Calculated properties

VSnS₃Se (Ima2)
functional: r²SCAN
E_f: -0.67 eV per atom

fcc silver, Ge_Ag defect, 1 out of 27
functional: r²SCAN
unit-cell edge length a: 4.106 Å
mean distance between the dopant and its 12 nearest neighbours: 2.905 Å
change in average atomic volume: 0.203 %

Ba₃InSe₄Cl (I4/mcm), V_In (q = 0) defect, calculated in a cell of 36 atoms
functional: BLYP
net spin magnetic moment per cell: 1 μB
maximum local spin moment: 0.422 μB

HfZrSbAs (P6̄m2), (112̄0) surface, t_film = 5.8 Å
functional: r²SCAN
DOS near E_F (about ±0.2 eV): 0.439 states/eV per atom

LaSb (P4/mmm)
functional: HSE
computed energy band gap: 0.00 eV
measured: LaSb (NaCl type, Fm-3m): band gap 0 eV (a metal, no gap)

cobalt digermanide (C2/m)
functional: GGA-PBEsol
DOS near E_F (about ±0.2 eV): 0.464 states/eV per atom

Ba₂Bi₂O₂Te₃ (C2/m), Teᵢ (q = 0) defect, 27-atom supercell, referenced to the pure elements
functional: r2SCAN+SOC
remark: doubtful: it includes the strain energy of another functional's geometry
defect formation enthalpy ΔH_f: 2.06 eV

MgCuP (P6̄2m), (101̄0) surface, t_film = 10.9 Å
functional: r²SCAN
surface energy per unit area: 1.12 J m-2

L12 Ni₃Fe
functional: TM
DOS near E_F (about ±0.4 eV): 0.766 states/eV per atom
degree of spin polarisation around E_F: -62.03 %
maximum local spin moment: 2.912 μB
measured: ordered moment 2.97 μB (for Fe, neutron diffraction)

Zr₃Fe (Cmcm), (100) surface, t_film = 4.9 Å
functional: HSEsol
remark: doubtful: it includes the strain energy of another functional's geometry
surface energy per unit area: 1.49 J m-2

SrNi4P2 (P42/mnm), (001) surface, 8.7 Å film
functional: GGA-PBEsol
work function Φ: 3.66 eV

YNiB₄ (I4/mmm)
functional: r2SCAN+rVV10
DOS near E_F (about ±0.4 eV): 0.250 states/eV per atom

NiN2S2 (C2/m), neutral Ni vacancy, 35-atom cell, from the pure elements
functional: LDA
remark: doubtful: it includes the strain energy of another functional's geometry
defect formation enthalpy ΔH_f: 2.74 eV

Fe5As (Cmmm), (010) surface, 17.8 Å film
functional: GGA-PBEsol
computed energy band gap: 0.00 eV

3R-silver indium oxide
functional: GAM
B_0: 97 GPa

Tl₂TiCl₂Br₄ (C2/m)
functional: PET-MAD-S 1.6 (machine-learned potential)
cell volume per atom: 29.6 A^3/atom